First-principles data

r²SCAN+rVV10 predicts that hexagonal Ba1 K1 Nb2 Se6 (P6̄m2, No. 187) has a relative contribution of selenium p orbitals to the density of states at the Fermi energy of 66 %.

When Ir1 S2 (Pnma) is measured, the volume is 16.54 Å³/atom (diffraction). r²SCAN gives orthorhombic Ir1 S2 (Pnma, No. 62) an atomic volume of 16.8 Å^3/atom.

r²SCAN gives monoclinic Br6 Cs1 Sb1 (C2/c, No. 15) an atomic volume of 35.9 Å^3/atom.

PBE gives RuAl2 (P6422) a formation energy per atom of -0.68 eV per atom.

vdW-DF-cx gives Sm(OH)S·H2O (Cm) a formation energy per atom of -1.60 eV per atom.

r²SCAN predicts that triclinic F12 K2 Pd3 (P1̄, No. 2) has a calculated minimum vertical gap between the valence and conduction bands of 0.48 eV.

r²SCAN gives CeOs4B4 (P42/n) a D_calc of 13.76 g/cm^3, a signed distance to the hull of all other phases (positive above) of -53 meV per atom and an E_coh of 7.27 eV per atom.

r²SCAN gives monoclinic Ca2 Pd5 Zn12 (Cm, No. 8) a formation energy per atom of -0.45 eV per atom.

r²SCAN predicts that orthorhombic Ba1 I6 K1 La1 (Fdd2, No. 43) has a formation energy per atom of -1.83 eV per atom.

r²SCAN predicts that ZrCo2Be2 (I4/mmm) has a highest magnetic moment on any atom of 1.48 μB, a μ0M of 0.00 T, a magnitude of the spin polarisation of the Fermi-level density of states of 0.0 % and an energy change from FM to the most stable non-FM ordering of -21 meV per magnetic atom.

r²SCAN gives monoclinic O4 Ru1 V1 (Cc, No. 9) a D_calc of 5.82 g/cm^3, a signed distance to the hull of all other phases (positive above) of 8 meV per atom, an E_coh of 5.63 eV per atom and a total DOS at the Fermi energy of 0.14 per eV per atom.

HSE06 gives tetragonal Ar2 F3 K3 (I4/mmm, No. 139) a calculated minimum vertical gap between the valence and conduction bands of 7.03 eV.

r²SCAN+U gives NiMnCr2O6 (R3) an atomic volume of 9.6 Å^3/atom.

r²SCAN predicts that tetragonal As2 Ni1 Ru1 Sr1 (P4/nmm, No. 129) has a formation energy per atom of -0.74 eV per atom.

r²SCAN+rVV10 gives La2YWN5 (Fmmm) an atomic volume of 14.9 Å^3/atom.

r²SCAN+rVV10 predicts that NaBaCl3 (Cmcm) has a D_calc of 3.32 g/cm^3, a signed distance to the hull of all other phases (positive above) of 33 meV per atom and an E_coh of 4.10 eV per atom.

HSE06+D3 predicts that tetragonal In1 Se2 Tl1 (I4/mcm, No. 140) has a formation energy per atom of -0.62 eV per atom.

r²SCAN+U gives monoclinic Cr1 Fe1 O7 V1 (C2/m, No. 12) (remark: the magnetic order is undecided) a total magnetic moment per atom of 0.00 μB per atom.

r²SCAN predicts that orthorhombic Gd1 Ir2 Si1 (Cmcm, No. 63) has an elastic shear modulus of 70.3 GPa and an E-modulus of 187 GPa.

r²SCAN+rVV10 gives orthorhombic H1 Lu1 S2 (Cmc2₁, No. 36) a formation energy per atom of -1.51 eV per atom.

r²SCAN predicts that Na2MgCuH6 (Fm-3m) has a total magnetic moment per atom of 0.00 μB per atom.

In the lab, Al1 O4 P1 (phase not stated) shows a density of 2566 kg/m³ (298 K). r²SCAN gives trigonal Al1 O4 P1 (P3̄, No. 147) a D_calc of 1.37 g/cm^3, a signed distance to the hull of all other phases (positive above) of 39 meV per atom and an E_coh of 5.88 eV per atom.

r²SCAN gives tetragonal K1 O4 Os1 (I4̄, No. 82) an atomic volume of 16.9 Å^3/atom.

HSE06 gives Ti5Sn2S12 (C2/m) a calculated band-gap energy of 0.00 eV.